DFT results

Formula, Symmetry, Case, Theory, Calculated bandgap [eV], measured
ilmenite-type MgGeO3, R-3, -, HSE06@PBE, 5.72, "MgGeO3 (Pbca): optical gap 5.68 eV (polycrystal, 295 K, diffuse reflectance)"
rock salt magnesium monoxide, -, +4.5% [110]/[001] shear strain, GW (G0W0 from PBE), 6.96, unstrained MgO (Fm-3m): band gap 7.8 eV